r2SCAN meta-GGA gives hafnia (HfO2) (space group Pbca, no. 61) a bulk elastic modulus of 200 GPa. Measurements on HfO2 (Pbca) find a bulk modulus of 220 GPa (at room temperature, by x-ray diffraction under pressure).